Q: What does HSE12s give for Ti2Ni (I4/mcm)?
A: The average volume per atom is 15 Å^3/atom.
Measurements on Ti2Ni (Fd-3m) find a volume of 14.94 Å³/atom (diffraction).